DFT results

compound, symmetry, system, theory, remark, result, experiment
Mg2CdZnO4, "Cm, No. 8", "+1% biaxial strain in (001), no Poisson relaxation", r2SCAN, -, computed smallest direct gap 1.864 eV, -
MgHfO3, R-3, -, MACE-MPA-0 (machine-learned potential), -, elastic constant C44 65.53 GPa; highest zone-centre vibration of the computed cell 633.3 cm⁻¹; Poisson's ratio (Hill average) 0.281; longitudinal speed of sound in a polycrystal 5.850 km/s; transverse speed of sound in a polycrystal 3.230 km/s; elastic Debye temperature 470.5 K, -
ordered Ge0.125Si0.875, "P-4m2, No. 115", [001] axis strained uniaxially by -1.5%, r2SCAN, -, lattice constant a 3.881 Å; lattice constant c 10.76 Å; density 2.758 g/cm³; mean distance to the nearest neighbour 2.357 Å; shortest distance from Ge to its first shell of neighbours 2.383 Å; longest distance from Ge to its first shell of neighbours 2.383 Å, -
LaPt2Ge2, "I4/mmm, No. 139", same cell size and shape as LaFe2Ge2, PET-OMAD-S (machine-learned potential), -, lowest optical phonon at the zone centre (negative if imaginary) 90.44 cm⁻¹, -
BeS, "P-3m1, No. 164", -, LDA, -, volume 15 Å³ per atom, -
BaSi2, P6/mmm, -1% biaxial strain in the (11-20) plane, HSE06, without LO-TO splitting, highest zone-center phonon frequency 441 cm⁻¹, "BaSi2 (orthorhombic, Pnma): highest zone-centre phonon = 486 cm⁻¹ (film, Raman microscopy)"
LiHfIrSi, "F-43m, No. 216", -, PET-OMat-S (machine-learned potential), without LO-TO splitting, highest zone-center phonon frequency 408 cm⁻¹, -
HfPdGa, "P-6m2, No. 187", -, HSE06, -, density of states within about 0.4 eV of the Fermi level 0.553 states/eV per atom; highest zone-centre vibration of the computed cell 239.5 cm⁻¹, -
Ge3C, "P-4m2, No. 115", -, LDA+SOC, -, density of states within about 0.4 eV of the Fermi level 0.120 states/eV per atom, -
HfAg, "P21/m, No. 11", -, HSE06, -, bulk modulus 110 GPa, -
ordered BaAs1.25P1.75, "P1, No. 1", -, HSE06, -, density 4.408 g/cm³; mean distance to the nearest neighbour 2.515 Å; lattice constant a 6.615 Å; lattice constant b 7.988 Å; lattice constant c 8.427 Å; mean distance from P to its 2 nearest neighbours 2.264 Å, -
Si5C, "Imm2, No. 44", -, r2SCAN, -, volume 16 Å³ per atom, -
RbKBaSrBr6, "R3, No. 146", same cell size and shape as RbKBaSrI6, LDA, doubtful: it relaxed to a cell whose proportions differ from the given one's by over 8%, computed band gap 4.0 eV, -
Sr2IrNi, "R3m, No. 160", -, r2SCAN+D3(BJ), -, density of states within about 0.2 eV of the Fermi level 1.265 states/eV per atom; mean Fermi velocity 2.259 10⁵ m/s, -
Ba2AuAs, "R3m, No. 160", -, PET-OMat-S (machine-learned potential), -, formation energy -0.9 eV per atom, -
Cd3PbSn2S6, Pm, -, HSE06, -, volume 24 Å³ per atom, -
Ga2Al5P4Bi3, "R3m, No. 160", -, r2SCAN+SOC, -, density of states within about 0.4 eV of the Fermi level 0.109 states/eV per atom, -
BaScGeF, "P4/nmm, No. 129", same cell size and shape as BaAlGeF, r2SCAN, -, mean distance to the nearest neighbour 2.630 Å; mean distance from the Sc site to its 4 nearest neighbours 2.671 Å, -
CoNi2Cu3Zn3Al3, "Cmm2, No. 35", -, WC, -, density of states within about 0.4 eV of the Fermi level 0.439 states/eV per atom, -
rock-salt ScN, -, [111] axis strained uniaxially by +4.5%, SOGGA, -, "density of states within about 0.2 eV of the Fermi level 0.036 states/eV per atom; energy relative to the unstrained cell 27.68 meV/atom; uniaxial stress, positive in tension 18.09 GPa", -
MgLi2SiTe4, "I-42m, No. 121", -, PET-OMat-S (machine-learned potential), -, elastic constant C44 14.96 GPa; Poisson's ratio (Hill average) 0.294; longitudinal speed of sound in a polycrystal 3.402 km/s; transverse speed of sound in a polycrystal 1.838 km/s; elastic Debye temperature 194.8 K, -
SnGe2, "P-3m1, No. 164", (0001) in-plane biaxial strain of -1%, r2SCAN, -, "density of states within about 0.2 eV of the Fermi level 0.030 states/eV per atom; energy relative to the unstrained cell 2.354 meV/atom; mean in-plane stress, positive in tension -1.435 GPa", -
CaLaPt4, F-43m, -, PBEsol, -, lowest optical phonon at the zone centre (negative if imaginary) 62.27 cm⁻¹; electron-phonon coupling constant λ 0.521; electrons' mean free path at 300 K 3.865 nm, -
Zr4Si2CN, P-3m1, -, optB86b-vdW, -, density of states within about 0.2 eV of the Fermi level 0.374 states/eV per atom, -